First-principles data

BPS4 (I222)
functional: GW (G0W0 from r2SCAN)
computed smallest direct gap: 4.055 eV
lab value: BPS4 (alloy, Ibam): band gap = 3.3 eV (UV-vis-NIR spectroscopy)

CaZrN2 (R-3m), at 4 GPa
functional: M06-SX
computed smallest direct gap: 2.396 eV

As3Br4Cd4Sb (Cm)
functional: MS1
remark: doubtful: it includes the strain energy of another functional's geometry
energy of mixing from CdSbBr and CdAsBr in the P21/m structure: 8.240 meV/atom

AgCuLa2Si2 (P-6m2)
functional: HSE06 hybrid DFT
volume: 22.6 Å³/atom

Al2InN3 (P-3m1), uniaxial strain ∥ [1-100]: +2%
functional: DFT (PBEsol)
computed smallest direct gap: 2.747 eV

Al3Cu4Rh (P3m1)
functional: MACE-MPA-0 (machine-learned potential)
bulk modulus: 120 GPa

Sr2CuAuO4 (P4/mmm)
functional: MACE-MPA-0 (machine-learned potential)
bulk modulus: 74 GPa

B4 MgSe, (10-10) plane strained biaxially by -4.5%, remaining dimensions unchanged
functional: BLYP
remark: without LO-TO splitting
top optical phonon: 312 cm-1

K2ScInO4 (P2/m)
functional: DFT (PBEsol)
static permittivity: 14.8

Cd3MgSe6Zn2 (P3m1), +2.4% biaxial strain parallel to (11-20)
functional: DD-r2SCANH
computed smallest direct gap: 2.035 eV

LaTlS2 (R-3m)
functional: HSE06 hybrid DFT
computed smallest direct gap: 3.262 eV
hole mass (harmonic mean over directions): 0.379 m_e

AgGaY (P-6m2)
functional: rSCAN
remark: doubtful: it includes the strain energy of another functional's geometry
energy of formation: -0.58 eV/atom

Al2C2Sr (P-3m1)
functional: DFT (PBEsol)
hole mass (harmonic mean over directions): 0.452 m_e
shear modulus (Hill average): 104.8 GPa
Young's modulus (Hill average): 244.1 GPa
elastic constant C11: 269.1 GPa
elastic constant C12: 51.59 GPa

CdMgSSe (P3m1)
functional: HSE06@PBE
computed band gap: 2.66 eV

MgZnSn2O6 (Imm2)
functional: MS1
mean electron mass: 0.28 m_e

Ag3Au2Zn (P4/mmm)
functional: DFT (PBEsol)
remark: without LO-TO splitting
top optical phonon: 163 cm-1

LiSeSbS (Pm)
functional: r2SCAN meta-GGA
remark: without LO-TO splitting
top optical phonon: 354 cm-1

Ag3AuS2 (R-3m)
functional: DFT (PBEsol)
computed band gap: 1.67 eV

AsGaIn3P3 (Pm), -2.25% biaxial strain parallel to (001)
functional: DFT-LDA
energy relative to the unstrained cell: 11.00 meV/atom
mean in-plane stress, positive in tension: -3.217 GPa

AlO4W (C2/m), -2% biaxial strain parallel to (001)
functional: HSE06 hybrid DFT
longest distance from O to its first shell of neighbours: 2.002 Å
strain normal to the (001) plane: 1.932 %

AgLaSi (I4_1md), -1.2% biaxial strain parallel to (001)
functional: r2SCAN meta-GGA
volume: 23.5 Å³/atom

YSc3O6 (R-3)
functional: r2SCAN+D3(BJ)-ATM
mean electronic relative permittivity: 4.040
long-wavelength refractive index (mean over directions): 2.010
birefringence (extraordinary less ordinary index): -0.123

C2PSTa4 (P-6m2)
functional: r2SCAN meta-GGA
phonon-limited resistivity at 300 K: 34.9 μΩ cm

Fe3MoSi2 (P4/mmm)
functional: MACE-MPA-0 (machine-learned potential)
lowest optical phonon at the zone centre (negative if imaginary): 97.70 cm⁻¹

ordered AlP0.75As0.25 (R3m), -1.5% biaxial strain parallel to (0001)
functional: HSE06 hybrid DFT
computed band gap: 1.86 eV

LiCaScF6 (P-6)
functional: DFT-LDA
remark: doubtful: it includes the strain energy of another functional's geometry
energy of formation: -3.93 eV/atom

AsPd5Zn (P4/mmm)
functional: HSE06 hybrid DFT
energy of formation: -0.59 eV/atom

La2RuSrY (P4/mmm)
functional: DFT (PBEsol)
volume: 34.2 Å³/atom

GaIn3PSb3 (R3m), external pressure of 1.5 GPa
functional: OFR2
density of states within about 0.2 eV of the Fermi level: 0.036 states/eV per atom

B6V2Zr (P6/mmm), with the lattice vectors of NbV2B6
functional: DFT-LDA
density of states within about 0.2 eV of the Fermi level: 0.354 states/eV per atom

Al2B2P3Sb (R3m)
functional: r2SCAN meta-GGA
mean electron mass: 0.36 m_e

HgSe2TeZn2 (Cm)
functional: WC
volume: 26.1 Å³/atom